First-principles data

BrPWZr (Pmm2) by DFT-PBE -> V/N 24.8 A^3/atom
Al2BeCSi (P3m1), at 3 GPa by PW91 -> V/N 14.4 A^3/atom
Al8LuMn4 (I4/mmm), at 8 GPa by DFT-r2SCAN -> V/N 13.5 A^3/atom
zincblende Si0.5Ge0.5 by DFT-PBEsol -> V/N 21.5 A^3/atom
O6Pb2SnTi (Pmm2), at 4 GPa by MACE-MPA-0 (machine-learned potential) -> V/N 13.2 A^3/atom
Fe2PtNi (Cmmm) by DFT (LDA) -> V/N 11.8 A^3/atom
LaZn (Pm-3m) by r²SCAN+rVV10 -> V/N 26.1 A^3/atom; vs measured: volume 26.37 Å³/atom (diffraction)
ordered Hf0.375Zr0.625N (P3m1) by MACE-MPA-0 (machine-learned potential) -> V/N 12.0 A^3/atom
AsBr3Ca2P2Si2 (Cm) by DFT-PBEsol -> V/N 25.7 A^3/atom
δ3-MoN, under a pressure of 10 GPa, starting symmetry P63mc by DFT-PBE -> V/N 9.8 A^3/atom; vs measured: MoN (P63mc) at ambient pressure: volume 10.01 Å³/atom (diffraction)
BiSb3Se2Te4 (Imm2), at 0.5 GPa by PET-MAD-S 1.6 (machine-learned potential) -> V/N 30.3 A^3/atom
NbSe2 (R-3m) by r²SCAN+rVV10 -> V/N 22.6 A^3/atom; vs measured: NbSe2 (P-6m2): volume 22.24 Å³/atom (diffraction)
MnNiP (P-62m), +0.8% (0001) biaxial strain by PET-OMat-S (machine-learned potential) -> V/N 11.4 A^3/atom
ZrTa (Cmmm) by DFT-PBEsol -> V/N 19.4 A^3/atom
rocksalt CrN (Fm-3m) by DFT-r2SCAN (remark: not the ground state; doubtful) -> V/N 9.2 A^3/atom; vs measured: volume 8.92 Å³/atom (diffraction)
hübnerite (MnO4W), collinear AFM, moments changing sign from one (100) plane to the next by DFT-PBEsol -> V/N 11.1 A^3/atom; vs measured: MnO4W (P2/c): volume 11.58 Å³/atom (diffraction)
O6TiZr2 (P-3m1) by rSCAN -> V/N 10.4 A^3/atom
W4N3 (I4/mmm), at 4 GPa by DFT-r2SCAN -> V/N 11.0 A^3/atom
LiAlS2 (P3m1), -1.5% biaxial strain in the (0001) plane by DFT-PBEsol -> V/N 19.1 A^3/atom
Fe2MnO4 (Fd-3m) by SevenNet-l3i5 (machine-learned potential) -> V/N 11.6 A^3/atom; vs measured: volume 10.96 Å³/atom (diffraction)
GePt6Si2 (P-6) by DFT-r2SCAN -> V/N 14.9 A^3/atom
Mg2NiSc (P63cm) by DFT-PBE -> V/N 18.6 A^3/atom
Li6CSe (R-3m) by AM05 -> V/N 12.2 A^3/atom
FeGaO3 (R32), -1.2% (11-20) biaxial strain by DFT-PBE (remark: not the ground state) -> V/N 10.2 A^3/atom